First-principles data

## InGa2Al3P6 in Cm, +1.6% uniaxial strain along [001]
GGA-PBEsol results
mean electron mass: 0.34 m_e

## Ba2 Nb1 O6 Y1 in Fm-3m
rev-vdW-DF2 results
volume: 15.4 Å³/atom
expt.: volume = 14.99 Å³/atom (diffraction)

## 3R-MoSe<sub>2</sub> in R3m, under biaxial strain of -3% in the (0001) plane, other dimensions fixed
HSE06@PBE results
calculated band gap: 1.15 eV
expt.: MoSe2 (3-layer polytype, R3m): optical gap = 1.51 eV (nanostructure, 2 layers, photoluminescence)

## ordered Sn<sub>0.25</sub>Ge<sub>0.25</sub>Si<sub>0.5</sub>O<sub>2</sub> in Cmm2, under uniaxial strain of +2.4% in the [100] direction
MACE-MPA-0+D3(BJ) (machine-learned potential) results
volume: 9.5 Å³/atom

## ilmenite NaSbO<sub>3</sub>, under biaxial strain of +1% in the (0001) plane, other dimensions fixed
GGA-PBEsol results
remark: without LO-TO splitting
top optical phonon: 628 cm-1

## B3 Fe1 Mg1 O7 in Cmme
PBE+U results
energy of formation: -2.54 eV/atom

## CoFe in P-3m1, -0.5% biaxial strain in the (10-10) plane
GGA-PBEsol results
remark: doubtful
lattice constant c: 7.820 Å
density: 9.387 g/cm³
mean distance to the nearest neighbour: 2.392 Å
shortest distance from Co to its first shell of neighbours: 2.419 Å
longest distance from Co to its first shell of neighbours: 2.454 Å
strain normal to the (10-10) plane: 0.258 %
expt.: unstrained CoFe (phase not stated): density = 8031 kg/m³

## Ni1 Si1 in Pmmn
optB86b-vdW results
density of states within about 0.2 eV of the Fermi level: 0.288 states/eV per atom
mean Fermi velocity: 5.869 10⁵ m/s
energy relative to the P213 structure: -54.00 meV/atom

## Se in Pbam
PET-MAD-S 1.6 (machine-learned potential) results
remark: doubtful: it includes the strain energy of another functional's geometry
energy relative to the C2/m structure: -8.84 meV/atom

## Ni1 O1 in Cmc2<sub>1</sub>
GGA-PBE results
density: 5.686 g/cm³
mean distance to the nearest neighbour: 1.919 Å
lattice constant a: 3.100 Å
lattice constant b: 5.240 Å
lattice constant c: 5.372 Å
mean distance from the Ni site to its 4 nearest neighbours: 1.937 Å
expt.: Ni1 O1 (Fm-3m): density = 6.8 g/cm³ (crystallised)

## magnesite (MgCO3) in R-3c, +2.4% uniaxial strain along [11-20]
PBE+D3 results
energy relative to the unstrained cell: 3.250 meV/atom
uniaxial stress, positive in tension: 4.421 GPa

## Al1 Ga1 N1 Sb1 in R3m
r2SCAN+rVV10 results
volume: 18.5 Å³/atom

## Cd1 Mg1 O3 Zn1 in P2<sub>1</sub>, (001) in-plane biaxial strain of +1.5%
vdW-DF-C09 results
hole mass (harmonic mean over directions): 0.697 m_e

## P4 Sn3 in P6<sub>3</sub>/m
GGA-PBE results
energy of formation: 0.24 eV/atom

## Fe3CoPdNi in Cm, +2.4% uniaxial strain along [001]
GGA-PBEsol results
longest distance from Ni to its first shell of neighbours: 2.706 Å
mean transverse strain: -0.825 %

## tiemannite (HgSe), under biaxial strain of +1.5% in the (001) plane, other dimensions fixed
r²SCAN results
energy relative to the unstrained cell: 4.148 meV/atom
mean in-plane stress, positive in tension: 1.457 GPa